G0W0@r2SCAN predicts that Cs2ZrF6 (cesium hexafluorozirconate) in No. 225 has a least direct gap by G0W0 from r2SCAN of 11.44 eV and an excess of the least direct gap over the band gap by G0W0 from r2SCAN of 0.00 eV.
G0W0@r2SCAN gives S6SnSrZr2 in No. 26 a least direct gap by G0W0 from r2SCAN of 1.74 eV and an excess of the least direct gap over the band gap by G0W0 from r2SCAN of 0.00 eV.
G0W0@r2SCAN predicts that BiHfO6Ta in No. 33 (start: r²SCAN) has a least direct gap by G0W0 from r2SCAN of 5.35 eV and an excess of the least direct gap over the band gap by G0W0 from r2SCAN of 0.23 eV.
G0W0@r2SCAN predicts that GaInSe3 in No. 9 has a least direct gap by G0W0 from r2SCAN of 2.03 eV and an excess of the least direct gap over the band gap by G0W0 from r2SCAN of 0.00 eV.
G0W0@r2SCAN predicts that AgScSe2 in R-3m has a least direct gap by G0W0 from r2SCAN of 2.84 eV and an excess of the least direct gap over the band gap by G0W0 from r2SCAN of 0.64 eV.
G0W0@r2SCAN gives spinel magnesium orthosilicate a least direct gap by G0W0 from r2SCAN of 8.66 eV and an excess of the least direct gap over the band gap by G0W0 from r2SCAN of 0.02 eV. Experimentally, Mg2SiO4 (forsterite, Pnma) has a band gap of 8.7 eV (300 K, normal-incidence specular reflectance).
G0W0@r2SCAN predicts that TlCu2VO4 in P-421c (start: r²SCAN) has a least direct gap by G0W0 from r2SCAN of 3.06 eV and an excess of the least direct gap over the band gap by G0W0 from r2SCAN of 0.21 eV.
G0W0@r2SCAN gives In2P2Sr in No. 194 a least direct gap by G0W0 from r2SCAN of 1.04 eV and an excess of the least direct gap over the band gap by G0W0 from r2SCAN of 0.00 eV.
G0W0@r2SCAN predicts that Ba2F6Mg in No. 139 has a least direct gap by G0W0 from r2SCAN of 11.04 eV and an excess of the least direct gap over the band gap by G0W0 from r2SCAN of 0.02 eV.
G0W0@r2SCAN gives chalcopyrite MgSiAs2 in I-42d a least direct gap by G0W0 from r2SCAN of 2.17 eV and an excess of the least direct gap over the band gap by G0W0 from r2SCAN of 0.00 eV. Experimentally, it has a band gap of 1.83 eV.
G0W0@r2SCAN gives cotunnite-type zirconia (start: r²SCAN) a least direct gap by G0W0 from r2SCAN of 4.65 eV and an excess of the least direct gap over the band gap by G0W0 from r2SCAN of 0.00 eV. Measurements on ZrO2 (monoclinic, P21/c) find a smallest direct gap of 5.3 eV (electron energy loss spectroscopy).
G0W0@r2SCAN predicts that α-platinum dioxide in No. 164 (start: r²SCAN) has a least direct gap by G0W0 from r2SCAN of 3.34 eV and an excess of the least direct gap over the band gap by G0W0 from r2SCAN of 0.56 eV.
G0W0@r2SCAN predicts that AsCa3Cl3 in No. 221 has a least direct gap by G0W0 from r2SCAN of 3.91 eV and an excess of the least direct gap over the band gap by G0W0 from r2SCAN of 0.00 eV.
G0W0@r2SCAN gives Li3SCl in P63mc (start: r²SCAN) a least direct gap by G0W0 from r2SCAN of 6.35 eV and an excess of the least direct gap over the band gap by G0W0 from r2SCAN of 0.00 eV.
G0W0@r2SCAN predicts that BeClH in No. 36 (start: r²SCAN) has a least direct gap by G0W0 from r2SCAN of 8.93 eV and an excess of the least direct gap over the band gap by G0W0 from r2SCAN of 0.21 eV.
G0W0@r2SCAN predicts that MgS4Ta2 in No. 51 (start: r²SCAN) has a least direct gap by G0W0 from r2SCAN of 1.39 eV and an excess of the least direct gap over the band gap by G0W0 from r2SCAN of 0.69 eV.